Au₇Co (Fm3̄m, no. 225) by PET-OMat-S (machine-learned potential) (remark: not the ground state) -> bulk elastic modulus 136 GPa
Co₂Pd₃RuSi₃ (Amm2, no. 38) by PET-OMat-S (machine-learned potential) -> bulk elastic modulus 190 GPa
antifluorite Li₂Se by DFT (r2SCAN) -> bulk elastic modulus 35 GPa
YSe (F4̄3m, no. 216) by BLYP -> bulk elastic modulus 46 GPa [experimental value: YSe (Fm-3m): bulk modulus 82 GPa (powder, high-pressure energy-dispersive XRD)]
Cu₂HfK₂S₄ (C2/m, no. 12) by PET-OMat-S (machine-learned potential) -> bulk elastic modulus 44 GPa
Al₂In (P3̄m1, no. 164) by WC -> bulk elastic modulus 58 GPa
Ti₂NbSi₃C₆ (P3m1, no. 156) by PET-OMat-S (machine-learned potential) -> bulk elastic modulus 177 GPa
AgCu₂Zn (P4/mmm, no. 123) by hybrid DFT (HSE06) -> bulk elastic modulus 108 GPa
cubic Laves phase Ni₂Ca by MACE-MPA-0 (machine-learned potential) -> bulk elastic modulus 80 GPa
GaLaB₂O₆ (R3̄, no. 148) by DFT (PBEsol) -> bulk elastic modulus 156 GPa
KB₂BiO₆ (R3̄, no. 148) by DFT (r2SCAN) -> bulk elastic modulus 57 GPa
ordered Cd₀.₂Hg₀.₈S₀.₄Se₀.₆ (Imm2, no. 44) by Stillinger-Weber (force field) -> bulk elastic modulus 58 GPa
Ba3ScTi2O9 (P-3m1) by MACE-MPA-0 (machine-learned potential) -> bulk elastic modulus 138 GPa
BiTlKH (P3m1, no. 156) by DFT (PBEsol) -> bulk elastic modulus 18 GPa
InFeRuV (F4̄3m, no. 216) by HSE12s -> bulk elastic modulus 212 GPa
TiP (Fm3̄m, no. 225) by MACE-MPA-0 (machine-learned potential) -> bulk elastic modulus 114 GPa
CuFe₃N (Pm3̄m, no. 221) by DFT (r2SCAN) -> bulk elastic modulus 194 GPa
Rb₃N (Pm3̄m, no. 221) by DFT-LDA -> bulk elastic modulus 11 GPa
Pt7Ag (Fm-3m) by MACE-MPA-0 (machine-learned potential) -> bulk elastic modulus 227 GPa
Bi3O4Br (P4/mmm) by DFT (PBEsol) -> bulk elastic modulus 67 GPa
CdPb₂Te₃ (I4/mmm, no. 139) by SevenNet-0 (machine-learned potential) -> bulk elastic modulus 29 GPa
PdLi4 (Immm) by PET-OMAD-S (machine-learned potential) -> bulk elastic modulus 30 GPa
Sn₄Pd₃ (R3̄m, no. 166) by PET-MAD-S 1.6 (machine-learned potential) -> bulk elastic modulus 94 GPa
L1₁-ordered CuPt by DFT (PBEsol) -> bulk elastic modulus 231 GPa
Al₇AsSb₆ (I4̄m2, no. 119) by PET-OMat-S (machine-learned potential) -> bulk elastic modulus 51 GPa
Pd₂Ni₂Ba₂Sb₃ (I4̄m2, no. 119) by PET-OMat-S (machine-learned potential) -> bulk elastic modulus 65 GPa
MoNiF₆ (R3̄, no. 148) by DFT (PBEsol) -> bulk elastic modulus 32 GPa
Mn2IrO4 (P2/m) by DFT (r2SCAN) -> bulk elastic modulus 148 GPa
ordered Sn₂.₅Ge₀.₅Pb₂ (Cm, no. 8) by MACE-MPA-0 (machine-learned potential) -> bulk elastic modulus 29 GPa
TaBaO₃ (Pm3̄m, no. 221) by DFT-LDA -> bulk elastic modulus 212 GPa
Ag4Cu3Al (I4/mmm), on the lattice of Pt4Cu3Al by PET-OMAD-S (machine-learned potential) -> bulk elastic modulus 184 GPa
Al by DFT (PBEsol) -> bulk elastic modulus 83 GPa [experimental value: bulk modulus 70 GPa (approximate)]